First-principles data

At the PBEsol level, tetragonal zircon BiVO4 [I41/amd] (-0.8% biaxial strain in the (001) plane) (remark: without LO-TO splitting) shows a highest-frequency Γ mode without LO–TO splitting of 869 cm-1. In the lab, unstrained BiVO4 (I41/amd) shows a highest zone-centre phonon of 858 cm⁻¹ (Raman).

At the SevenNet-0 (machine-learned potential) level, FeRu3Al4 [P4/mmm] (on the lattice of FeNi3Al4) (remark: without LO-TO splitting) shows a highest-frequency Γ mode without LO–TO splitting of 382 cm-1.

At the PBEsol level, Cu3AsSe4 [P-43m, cubic] (at 0.5 GPa) (remark: without LO-TO splitting) shows a highest-frequency Γ mode without LO–TO splitting of 222 cm-1.

According to PBEsol, Sn2GeSi2 [R-3m, rhombohedral] (+1.6% biaxial strain in the (0001) plane, other dimensions held) (remark: without LO-TO splitting) has a highest-frequency Γ mode without LO–TO splitting of 380 cm-1.

According to r2SCAN, Sn3InO [Pm-3m, cubic] (remark: without LO-TO splitting) has a highest-frequency Γ mode without LO–TO splitting of 79 cm-1.

According to HSE06, Zr2N [I41/amd, tetragonal] (remark: without LO-TO splitting) has a highest-frequency Γ mode without LO–TO splitting of 542 cm-1.

At the PBEsol level, Sr2P2O7 [C2/m, monoclinic] (remark: without LO-TO splitting) shows a highest-frequency Γ mode without LO–TO splitting of 1074 cm-1.

At the MACE-MPA-0 (machine-learned potential) level, RbCd4P2Bi [R-3m] (remark: without LO-TO splitting) shows a highest-frequency Γ mode without LO–TO splitting of 237 cm-1.

At the MACE-MPA-0 (machine-learned potential) level, Ti2WNi [Fm-3m, cubic] (+1% uniaxial strain along [001]) (remark: without LO-TO splitting) shows a highest-frequency Γ mode without LO–TO splitting of 196 cm-1.

According to r2SCAN, PbF4 [Fdd2, orthorhombic] (on the lattice of ZrF4) (remark: without LO-TO splitting) has a highest-frequency Γ mode without LO–TO splitting of 565 cm-1.

At the MACE-MPA-0+D3(BJ) (machine-learned potential) level, HfZr3S3Se5 [P3m1, trigonal] (remark: without LO-TO splitting) shows a highest-frequency Γ mode without LO–TO splitting of 308 cm-1.

At the HSEsol level, InAl3P3Bi [P3m1, trigonal] (at 4.5 GPa) (remark: without LO-TO splitting) shows a highest-frequency Γ mode without LO–TO splitting of 480 cm-1.

At the PET-MAD-S 1.6 (machine-learned potential) level, Hg2Be4S3Se3 [P3m1, trigonal] (remark: without LO-TO splitting) shows a highest-frequency Γ mode without LO–TO splitting of 643 cm-1.

At the SevenNet-l3i5 (machine-learned potential) level, MgNiP [P63/mmc] (remark: without LO-TO splitting) shows a highest-frequency Γ mode without LO–TO splitting of 380 cm-1.

According to r2SCAN, Cd2HgZnS4 [R3m] (remark: without LO-TO splitting) has a highest-frequency Γ mode without LO–TO splitting of 324 cm-1.

At the optPBE-vdW level, Mo2P3 [P-6m2, hexagonal] (remark: without LO-TO splitting) shows a highest-frequency Γ mode without LO–TO splitting of 528 cm-1.